We ran LDA (VWN) on moschelite (mercurous iodide) (pressurized to 1 GPa) and found that its mh* (harmonic average over directions) is 0.435 m₀. When lanthanum gold silicide (LaAu2Si2) (I4/mmm, No. 139) is calculated with MS2, the density of states within about 0.2 eV of the Fermi energy is 0.266 states/eV per atom. We ran MACE-MPA-0 (machine-learned potential) on Cu2ScGaO4 (P-3m1) (remark: without LO-TO splitting) and found that its highest phonon wavenumber at q = 0 (without LO–TO splitting) is 680 cm⁻¹. We ran HSE06@PBE on cotunnite (lead chloride) (Pnma, No. 62) and found that its calculated minimum direct energy gap is 5.004 eV. In experiments on it, the band gap is 4.86 eV (probably a direct gap, at an unstated temperature, from optical spectra, on microcrystals embedded in NaCl). We ran MACE-MPA-0 (machine-learned potential) on sodium zinc telluride (Na2Zn3Te4) (P-43m, No. 215) (-0.5% (111) biaxial strain) and found that its energy relative to the unstrained structure is 0.204 meV atom⁻¹ and its mean biaxial stress (tension positive) is -0.209 GPa. We ran MACE-MPA-0+D3(BJ) (machine-learned potential) on In2TeSe (Cm, No. 8) (ordered, space group Cm, 48% unlike pairs) and found that its cell volume per atom is 32.7 Å³/atom. We ran r²SCAN on ThZn2 intermetallic (P6/mmm, No. 191) and found that its cell volume per atom is 21.4 Å³/atom. Experiment gives it a volume of 21.23 Å³/atom (diffraction). When CdZn2 (P6/mmm) is calculated with PET-OMAD-S (machine-learned potential), the enthalpy of formation is 0.09 eV/atom. We ran GGA-PBEsol on NbMoCN (Pmm2) and found that its density of states within about 0.4 eV of the Fermi energy is 0.368 states/eV per atom. We ran PBE+D3(BJ) on boron phosphate (P1, No. 1) (-1% (001) biaxial strain) and found that its calculated bandgap energy is 5.42 eV. When ZrCr2MoN4 (P3m1) (P3m1 order with 12% unlike pairs) is calculated with LDA (remark: not the ground state), the net spin moment is 0.00 μB/atom. When a 2D sheet of WSeO6 is calculated with GGA-PBEsol (remark: doubtful), the work function is 8.98 eV. When hafnium zirconium vanadium nitride (HfZr2VN4) (Pmm2, No. 25) (under uniaxial strain of -1.2% in the [010] direction) is calculated with GGA-PBE, the density of states within about 0.2 eV of the Fermi energy is 0.453 states/eV per atom, the spin polarisation of the electronic states near the Fermi level is 22.09 %, the maximum local spin moment is 1.414 Bohr magnetons, the energy relative to the unstrained structure is 2.822 meV atom⁻¹ and the uniaxial stress σ (positive in tension) is -6.515 GPa. When CuAu-ordered GaInSb2 is calculated with GGA-PBEsol, the cell volume per atom is 31.5 Å³/atom. We ran GGA-PBE on chalcopyrite CuInS2 (I-42d) (+2% biaxial strain in the (001) plane, other dimensions held) and found that its energy relative to the unstrained structure is 6.438 meV atom⁻¹ and its mean biaxial stress (tension positive) is 2.531 GPa. When A15 IrV3 is calculated with GGA-PBE, the calculated bandgap energy is 0.00 eV. When it is measured, the band gap is 0 eV (A15, a metal, no gap). When rock-salt vanadium carbide (Fm-3m, No. 225) is calculated with LDA (remark: without LO-TO splitting), the highest phonon wavenumber at q = 0 (without LO–TO splitting) is 585 cm⁻¹. We ran GGA-PBEsol on ZrCo2 (Fd-3m) (+1% biaxial strain in the (001) plane) and found that its density of states within about 0.2 eV of the Fermi energy is 1.265 states/eV per atom, its energy relative to the unstrained structure is 2.466 meV atom⁻¹ and its mean biaxial stress (tension positive) is 3.082 GPa. We ran r²SCAN on zirconium molybdenum titanium silicide (ZrMoTi2Si4) (Pmm2, No. 25) and found that its density of states within about 0.2 eV of the Fermi energy is 0.515 states/eV per atom. When manganese cobalt gallium germanide (Mn3Co3GaGe) (P4mm, No. 99) (under uniaxial strain of +2% in the [001] direction) is calculated with PW91, the net spin moment is 1.18 μB/atom. We ran PBE0@PBE on zinc tin oxide (ZnSnO2) (P4mm, No. 99) and found that its calculated minimum direct energy gap is 3.232 eV. We ran GGA-PBEsol on a 2D sheet of molybdenum diselenide (-1% in-plane biaxial strain) and found that its VBM depth below vacuum is 5.32 eV. We ran PET-OMAD-S+D3(BJ) (machine-learned potential) on ZrPCl (P3m1, No. 156) (-2.4% (0001) biaxial strain) (remark: without LO-TO splitting) and found that its highest phonon wavenumber at q = 0 (without LO–TO splitting) is 361 cm⁻¹. When PtSSe (Cm, No. 8) (P3m1 atomic arrangement) is calculated with PBE+D3(BJ) (remark: doubtful), the density of states within about 0.4 eV of the Fermi energy is 0.188 states/eV per atom.